Computed values

Zr2Fe3Ga (space group P63/mmc) | PW91 | calculated E_g: 0.00 eV
trigonal YAlN2 (space group P3m1, No. 156) | DFT-PBE | directionally averaged hole effective mass (harmonic mean): 1.779 m0 | polycrystalline shear modulus in the Voigt-Reuss-Hill approximation: 41.87 GPa | polycrystalline Young's modulus (Hill): 113.6 GPa | C11: 197.6 GPa | C12: 83.25 GPa
orthorhombic ZrTi3O8 (space group Immm, No. 71) | GFN1-xTB (tight binding) | directionally averaged hole effective mass (harmonic mean): 0.870 m0
monoclinic ScTaBi2Cl2 (space group P2/m, No. 10) | rev-vdW-DF2 | atomic volume: 25.4 Å^3/atom
tetragonal Cd2ZnS3 (space group I-4m2, No. 119), biaxially strained by -3% in the (001) plane | HSE06@PBE | calculated E_g: 2.17 eV
trigonal In2Ga3BSb6 (space group P3m1, No. 156) | DFT (LDA) | crystal density: 5.837 g/cm^3 | mean nearest-neighbour (NN) spacing: 2.567 Å | cell parameter a: 4.277 Å | c-axis length: 21.20 Å | ⟨d_NN⟩ (B site, 4-fold coordination): 2.476 Å
monoclinic Ba4InNbO8 (space group C2/m, No. 12), biaxially strained by +3% in the (100) plane | MACE-MPA-0 (machine-learned potential) | atomic volume: 17.9 Å^3/atom
tetragonal LiPdGa2 (space group P4/mmm, No. 123), ordered P4/mmm structure with 33% unlike-atom pairs | SevenNet-l3i5 (machine-learned potential) | atomic volume: 15.3 Å^3/atom [experiment: LiPdGa2 (Fm-3m): volume = 13.87 Å³/atom (diffraction)]
trigonal CoAu2InSb (space group P3m1, No. 156) | SevenNet-l3i5 (machine-learned potential) | formation energy: 0.18 eV/atom
TiMn2 (space group P63/mmc), +1.5% uniaxial strain along [1-100] | DFT-PBEsol | electronic density of states near the Fermi level (within about 0.4 eV): 1.297 states/eV per atom | energy difference ΔE with respect to the unstrained lattice: 1.284 meV per atom | uniaxial tensile stress (negative in compression): 2.418 GPa
trigonal InGa3SeS3 (space group P3m1, No. 156) | PBEsol+D3(BJ) | calculated E_g: 1.18 eV
AlPSe2Te2, sheet, on the lattice of AlVSe2Te2 | optB88-vdW | E_vac − E_F: 5.25 eV
monoclinic W3MoS4Se4 (space group Pm, No. 6) | DFT-PBE | directionally averaged hole effective mass (harmonic mean): 0.779 m0
orthorhombic LaGaO3 (space group Imma, No. 74), [001] axis strained by +1.5%, remaining dimensions unchanged | DFT-PBE | energy difference ΔE with respect to the unstrained lattice: 2.383 meV per atom | uniaxial tensile stress (negative in compression): 4.504 GPa
HfSSe (space group P3m1), -3% uniaxial strain along [0001] | PBE+D3(BJ) | energy difference ΔE with respect to the unstrained lattice: 3.476 meV per atom | uniaxial tensile stress (negative in compression): -1.640 GPa
hexagonal LaRh3B2 (space group P6/mmm, No. 191) | MS2 | electronic density of states near the Fermi level (within about 0.2 eV): 0.530 states/eV per atom
tetragonal Ba4BiSb (space group I4mm, No. 107) | DFT-PBEsol | electronic density of states near the Fermi level (within about 0.2 eV): 0.688 states/eV per atom
VSSe, two-dimensional structure | DFT-PBE | electronic density of states near the Fermi level (within about 0.2 eV): 0.561 states/eV per atom | spin polarization near the Fermi level: -4.79 % | largest single-site spin moment (m_max): 0.571 Bohr magnetons
rock-salt LaSe (space group Fm-3m), at 6 GPa | DFT-PBE | electronic density of states near the Fermi level (within about 0.2 eV): 0.576 states/eV per atom | ⟨v_F⟩: 7.027 10⁵ m/s
tetragonal TeMoO6 (space group P4/mbm, No. 127), at p = 20 GPa | HSE06@PBE | calculated direct gap E_g,dir: 2.364 eV
monoclinic TaNb2C3 (space group P2/m, No. 10) | DFT-PBE | electronic density of states near the Fermi level (within about 0.4 eV): 0.347 states/eV per atom
LuNi2 Laves phase, under uniaxial strain of +1.6% in the [001] direction | DFT-PBE | atomic volume: 14.9 Å^3/atom [experiment: unstrained LuNi2 (Fd-3m): volume = 14.69 Å³/atom (diffraction)]
Ti4GeSi7 (space group C2), +3% uniaxial strain along [001] | DFT-PBEsol | first-shell Si bond distance (max.): 3.258 Å | average Poisson strain: -0.408 %
tetragonal In2PAs (space group I-42d, No. 122), under uniaxial strain of +1% in the [001] direction | DFT-PBEsol | atomic volume: 26.8 Å^3/atom